DFT results

ScBiFe2O6 (R3) (spins ferromagnetic) was studied in DFT-r2SCAN, where its length of lattice vector a equals 5.398 angstrom, its unit-cell parameter c equals 14.02 angstrom, its crystallographic density Dx equals 6.499 g/cm^3 and its nearest-neighbor distance averaged over all atoms equals 2.005 angstrom. Within DFT-PBEsol, Pd5NiCo6Fe4 (P-1) is found to have a length of lattice vector a of 5.153 angstrom, a cell parameter along the b axis of 5.153 angstrom, a unit-cell parameter c of 8.521 angstrom, a crystallographic density Dx of 10.01 g/cm^3 and a nearest-neighbor distance averaged over all atoms of 2.519 angstrom. SnAu2SrBa (C2) (Imm2 ordering, 100% unlike pairs) was studied in DFT-r2SCAN, where its length of lattice vector a equals 8.029 angstrom, its cell parameter along the b axis equals 9.397 angstrom, its unit-cell parameter c equals 4.779 angstrom, its crystallographic density Dx equals 8.454 g/cm^3 and its nearest-neighbor distance averaged over all atoms equals 3.060 angstrom. BiInO3 (Pna21) (-0.8% uniaxial strain along [010]) was studied in DFT-r2SCAN, where its length of lattice vector a equals 5.996 angstrom, its cell parameter along the b axis equals 5.592 angstrom, its unit-cell parameter c equals 8.434 angstrom, its crystallographic density Dx equals 8.733 g/cm^3, its nearest-neighbor distance averaged over all atoms equals 2.163 angstrom and its minimum distance from O to its nearest neighbors equals 2.143 angstrom. Experimentally, BiInO3 (Pna21) has a = 5.955, b = 5.602, c = 8.386 Å (diffraction, on the paper's own axes). Within DFT-r2SCAN, NiBa3O4 (R-3c) is found to have a length of lattice vector a of 7.826 angstrom, a unit-cell parameter c of 16.67 angstrom, a crystallographic density Dx of 6.025 g/cm^3 and a nearest-neighbor distance averaged over all atoms of 2.276 angstrom. Within r2SCAN+D3(BJ), C12H8O4S4 (C2221) (under biaxial strain of +1.2% in the (001) plane) is found to have a length of lattice vector a of 3.984 angstrom, a cell parameter along the b axis of 30.12 angstrom, a unit-cell parameter c of 10.21 angstrom, a crystallographic density Dx of 1.868 g/cm^3, a nearest-neighbor distance averaged over all atoms of 1.263 angstrom and a minimum distance from O to its nearest neighbors of 0.973 angstrom. In the lab, C12H8O4S4 (C2221) shows a = 3.999, b = 29.96, c = 10.493 Å (293 K, diffraction, on the paper's own axes). Within DFT-PBEsol, TaCsH6 (R-3) (remark: doubtful) is found to have a length of lattice vector a of 6.746 angstrom and a unit-cell parameter c of 16.40 angstrom. Within DFT-r2SCAN, SrV2MoO8 (C2/m) is found to have a length of lattice vector a of 9.604 angstrom, a cell parameter along the b axis of 5.543 angstrom, a unit-cell parameter c of 6.760 angstrom, a crystallographic density Dx of 3.816 g/cm^3, a nearest-neighbor distance averaged over all atoms of 1.808 angstrom and a lattice angle β of the conventional cell of 90.03 degrees.